## Si3C (R3m)
DFT (r2SCAN) results
volume: 14.7 Å³ per atom

## ordered In₀.₆Al₀.₄N (Cm)
PET-OMat-S+D3(BJ) (machine-learned potential) results
volume: 13.4 Å³ per atom

## ThNa (Cmmm)
DFT-PBEsol results
volume: 32.0 Å³ per atom

## α-cristobalite silicon dioxide
non-SCC DFTB (tight binding) results
volume: 13.5 Å³ per atom
observed: volume 14.11 Å³/atom (10 K, diffraction)

## NbTaAl₂O₈ (Cm)
r2SCAN+rVV10 results
volume: 11.8 Å³ per atom

## WSnO₅ (Pmc2₁)
MACE-MPA-0 (machine-learned potential) results
remark: doubtful
volume: 13.9 Å³ per atom

## VSbO₅ (Pm)
DFT-PBEsol results
volume: 12.7 Å³ per atom

## Ta3CN2 (R32)
DFT-PBEsol results
volume: 10.8 Å³ per atom

## ZnHg₂Te₃ (Imm2)
PET-OMat-S (machine-learned potential) results
volume: 34.3 Å³ per atom

## SnTiSr₂O₆ (Fm3̄m)
PET-MAD-S 1.6 (machine-learned potential) results
volume: 12.7 Å³ per atom

## 4H-tin(IV) selenide
PET-MAD-S 1.6+D3(BJ) (machine-learned potential) results
volume: 26.1 Å³ per atom
observed: SnSe2 (P-3m1): volume 25.64 Å³/atom (diffraction)

## NaBiS2 (I41/amd)
DFT-PBE results
volume: 24.0 Å³ per atom

## InAlP2 (Pmn21)
PET-OMAD-S+D3(BJ) (machine-learned potential) results
volume: 22.2 Å³ per atom

## β-Y2Si2O7 (C2/m)
DFT-PBEsol results
volume: 12.9 Å³ per atom
observed: volume 12.92 Å³/atom (280 K, diffraction)

## CuAl2-type NiTa₂ (I4/mcm)
DFT-PBE results
volume: 15.7 Å³ per atom
observed: volume 15.69 Å³/atom (diffraction)

## ordered Sn₀.₅Ge₀.₅O₂ (P2)
DFT (r2SCAN) results
volume: 16.2 Å³ per atom